Computed values

| Crystal | Symmetry | System | Method | Remark | Result | expt. |
|---|---|---|---|---|---|---|
| C5 Cr1 Ti4 | R$\bar{3}$m | - | LAK | - | density of states within about 0.2 eV of the Fermi level 0.243 states/eV per atom; spin polarisation near the Fermi level 49.65 %; largest spin moment on one atom 2.096 μB | - |
| Ca1 Cd1 F4 | Cmmm | fixed CaZnF$_4$ cell | DFT-PBEsol | - | calculated smallest direct gap 4.783 eV | - |
| Bi2 Ge1 Sn1 Te5 | R3m | -1.2% (0001) biaxial strain | rev-vdW-DF2 | - | strain normal to the (0001) plane 1.096 % | - |
| ordered Sn$_{0.6}$Ge$_{0.4}$ | R$\bar{3}$m | - | optB88-vdW | - | calculated band gap 0.0 eV | - |
| Br1 Cl2 K3 | P3m1 | - | DFT-PBEsol | doubtful: it includes the strain energy of another functional's geometry | energy relative to the P-6m2 order with 38% unlike pairs -1.550 meV/atom | - |
| C3 Si2 Sn1 | P3m1 | - | r2SCAN+D3(BJ) | - | calculated band gap 1.0 eV | - |
| As1 B1 In1 Sb1 | Pmm2 | -0.5% (001) biaxial strain | PET-MAD-S 1.6 (machine-learned potential) | doubtful: it relaxed to a cell whose proportions differ from the given one's by over 8% | energy relative to the unstrained cell 0.329 meV/atom; mean in-plane stress, positive in tension -0.470 GPa | - |
| Hf1 S1 Se1 | - | 2D form | MS2 | - | ionization energy 6.1 eV | - |
| rutile GeO$_2$ | P4$_2$/mnm | -0.8% (001) biaxial strain | HSE06@PBE | - | calculated band gap 4.0 eV | unstrained GeO2 (rutile, P42/mnm): band gap 4.6 eV (single crystal, spectroscopic ellipsometry) |
| cubic BaTiO$_3$ | Pm$\bar{3}$m | -1.5% (001) biaxial strain | DFT-PBEsol | - | volume 12 Å³/atom | unstrained BaTiO3 (Pm-3m): volume 12.89 Å³/atom (diffraction) |
| Ge1 O8 Si1 Sn2 | P2/m | +4.5% (001) biaxial strain | revPBE+D3(BJ) | - | hole mass (harmonic mean over directions) 3.625 m_e; energy relative to the unstrained cell 37.80 meV/atom; mean in-plane stress, positive in tension 12.62 GPa | - |
| LuCo2GeSi | I4mm | - | RPBE | - | density of states within about 0.2 eV of the Fermi level 0.564 states/eV per atom | - |
| La1 O6 Ru1 Sr2 | R$\bar{3}$ | - | DFT-PBEsol | doubtful: the gap is so narrow that the bands may be inverted | mean electron effective mass 0.79 m_e | - |
| In4Te2SeS | P3m1 | - | HSE06@PBE | - | calculated smallest direct gap 0.742 eV | - |
| ordered MoSe$_{1.25}$Te$_{0.75}$ | P3m1 | +1.2% (0001) biaxial strain | PBE+D3(BJ) | - | volume 22 Å³/atom | - |
| As1 Mo1 | I4$_1$md | fixed NbAs cell | DFT-PBEsol | - | density of states within about 0.2 eV of the Fermi level 0.774 states/eV per atom; mean Fermi velocity 3.246 10⁵ m/s; shear modulus (Hill average) 75.36 GPa; Young's modulus (Hill average) 192.0 GPa; elastic constant C11 232.7 GPa; elastic constant C12 111.5 GPa | - |